Calculated properties

| crystal | symmetry | system | functional | remark | result | measured |
|---|---|---|---|---|---|---|
| ordered YHf0.5Zr0.5N2 | P2/m | neutral Y vacancy (site 1 of 2), 64-atom supercell | r²SCAN | - | mean outward NN displacement Δr around the defect 0.080 Å; maximum change in position of a host atom 0.092 Å | - |
| CdSn5Se6 | C2/m | - | r²SCAN | - | ΔHf -0.4 eV atom⁻¹ | - |
| B11 TiAu | P4/nmm | Ag substituting for Au, 1 in 16 | r²SCAN+SOC | doubtful: it includes the strain energy of another functional's geometry | substitution energy 0.9 eV | - |
| InGa5AlAs7 | R3m | neutral F interstitial, 42-atom cell, from the pure elements | SevenNet-0 (machine-learned potential) | - | formation energy -2.8 eV | - |
| HfAgZn | - | (11-20) thin film, ~9 Å thick, outermost Ag replaced by Mg | GGA-PBEsol | - | work function φ 4.4 eV | - |
| ScBN2 | P3m1 | (11-20) slab, 6.1 Å thin film | r²SCAN | - | calculated smallest valence-to-conduction band gap at the same k-point 1.510 eV | - |
| KAsF6 | C2/m | (001) slab, 16.8 Å thin film | HSE06 | - | calculated E_gap 8.4 eV | - |
| Co2Ge | Pnma | (100) slab, 7.4 Å thin film | HISS | doubtful: it includes the strain energy of another functional's geometry | surface energy σ 0.6 J m-2 | - |
| Ba2HfOS3 | Immm | (010) slab, 5.0 Å thin film | r²SCAN | - | valence band maximum below the vacuum level 4.8 eV | - |
| ZrNbW4 | F-43m | neutral W vacancy, 24-atom supercell | r²SCAN | - | mean outward NN displacement Δr around the defect -0.101 Å; maximum change in position of a host atom 0.108 Å | - |
| Pd3AgCu2 | P-3m1 | (10-10) slab, 4.7 Å thin film | LDA | - | average DOS within approximately ±0.2 eV of the Fermi level 0.731 states/eV per atom | - |
| MoAl5 | P6_322 | Mn substitutional on Mo, 1 out of 6 | MACE-MPA-0 (machine-learned potential) | - | substitution energy 0.8 eV | - |
| L10 VPt | - | (110) slab, 13.2 Å thin film | BEEF-vdW | - | work function φ 4.9 eV | - |
| Zr2NiCu | P21/m | (100) surface, 9.9 Å film | vdW-DF-C09 | - | work function φ 3.3 eV | - |
| MgHf4N5 | I4/m | (110) surface, 10.0 Å film | HSE06 | doubtful: it includes the strain energy of another functional's geometry | surface energy σ 2.6 J m-2 | - |
| CaRuO3 | R-3c | - | r²SCAN | - | calculated E_gap 0.0 eV | CaRuO3 (Pnma): band gap 0 eV (a metal, no gap) |
| ordered CdS0.4Se0.6 | R3m | (11-20) slab, 8.5 Å thin film | BLYP | - | valence band maximum below the vacuum level 5.5 eV | - |
| Zr3TaSi2 | Fmm2 | (110) surface, 6.8 Å film | r²SCAN | - | surface energy σ 2.3 J m-2 | - |
| Ba3HfTi2O9 | P-3m1 | neutral Ba vacancy (site 2 of 2), 30-atom cell | r²SCAN | - | mean outward NN displacement Δr around the defect 0.022 Å; maximum change in position of a host atom 0.177 Å | - |
| Mg2Zn3CdSe4Te2 | Cm | - | r²SCAN | - | density 4.793 g/cm3; mean nearest-neighbour (NN) spacing 2.536 Å; cell parameter a 22.01 Å; unit cell dimension b 4.216 Å; cell parameter along the c axis 6.930 Å; cell angle beta (conventional cell) 90.30 ° | - |
| Sc4AgZn2Al | R-3m | - | GGA-PBEsol | - | average DOS within approximately ±0.4 eV of the Fermi level 0.807 states/eV per atom | - |
| Sr3ZrFe2O9 | P-3m1 | neutral Fe vacancy, 45-atom cell, from the pure elements | r²SCAN | - | formation energy 7.1 eV | - |
| HfNiGe2 | Pmn2_1 | (100) slab, 5.8 Å thin film | r²SCAN+rVV10 | - | work function φ 4.3 eV | - |
| Y4Sc2O9 | C2/m | neutral Sc vacancy, 30-atom cell | r²SCAN | - | calculated widest DOS gap near the Fermi level EF 3.352 eV; calculated energy gap between occupied and unoccupied states 0.644 eV | - |
| Ti4RuAlN2 | P-6m2 | Sb substitutional on Ru, 1 out of 4 | HSE06 | doubtful | substitution energy -0.5 eV | - |
| Sn2O3 | C2/m | atomically thin sheet, N = 2 layers | rVV10 | - | cleavage energy 0.5 J m-2 | - |
| L12 Fe3Ni | - | - | GGA-PBEsol | - | V/N 11 Å^3/atom | - |
| Ta5Rh | Cmmm | neutral Ta vacancy (next to 8 Ta), 36-atom supercell | GGA-PBEsol | - | average DOS within approximately ±0.4 eV of the Fermi level 0.819 states/eV per atom | - |
| SrIr4Ga2Ge4 | I-42m | (001) slab, 8.9 Å thin film | LDA | doubtful: it includes the strain energy of another functional's geometry | surface energy σ 2.0 J m-2 | - |
| SnGe14C | P3m1 | neutral C vacancy, 64-atom cell | LDA | - | average DOS within approximately ±0.4 eV of the Fermi level 0.119 states/eV per atom | - |
| BaPt4In6 | P-6m2 | - | HSE06 | - | average DOS within approximately ±0.4 eV of the Fermi level 0.284 states/eV per atom | - |
| CoPt2Cu | R3m | (11-20) surface, 4.0 Å film | HSE06 | doubtful: it includes the strain energy of another functional's geometry | surface energy σ 1.8 J m-2 | - |